DFT results

Q: What does DFT (PBEsol) give for wurtzite InP (+0.75% shear strain between [0001] and [1-100])?
A: The hole effective mass (harmonic mean over directions) is 0.148 m₀, the energy relative to the unstrained structure is 0.112 meV per atom and the shear stress τ is 0.200 GPa.
When InP (P63mc) is measured, the hole mass is 0.25 m_e (nanostructure, in the basal plane, magneto-photoluminescence up to 29 T).

Q: What does HSE06+D3 give for C₁₀H₄Cl₂N₂S (P1̄) (at 6 GPa) (remark: doubtful)?
A: The hole effective mass (harmonic mean over directions) is 0.981 m₀.

Task: estimate the DFT (PBEsol) result for SrNiSO6 (P312).
Answer: hole effective mass (harmonic mean over directions) 2.504 m₀, polycrystalline shear modulus in the Voigt-Reuss-Hill approximation 62.96 GPa, E_VRH 162.2 GPa, second-order elastic constant C11 268.9 GPa and second-order elastic constant C12 103.1 GPa

Q: What does DFT (PBEsol) give for F3 H6 O3 V1 (R3m) (at 6 GPa) (remark: doubtful: the gap is so narrow that the bands may be inverted)?
A: The hole effective mass (harmonic mean over directions) is 5.193 m₀.